Simulation summary

As measured, TiO2 (P42/mnm) has a volume of 10.39 Å³/atom (300 K, diffraction). fluorite titanium(IV) oxide was studied in r2SCAN meta-GGA, where its volume equals 9 Å³ per atom. Ti<sub>4</sub>Al<sub>2</sub>CN (P-3m1, #164) was studied in DFT (PBEsol), where its volume equals 13 Å³ per atom. Within PET-OMat-S+D3(BJ) (machine-learned potential), caesium potassium antimonide (CsK<sub>2</sub>Sb) (Fm-3m, #225) is found to have a volume of 39 Å³ per atom. Measurements on Zr2Ni (I4/mcm) find a volume of 18.47 Å³/atom (diffraction). Within DFT (PBE), Zr<sub>2</sub>Ni (I4/mcm, #140) is found to have a volume of 18 Å³ per atom.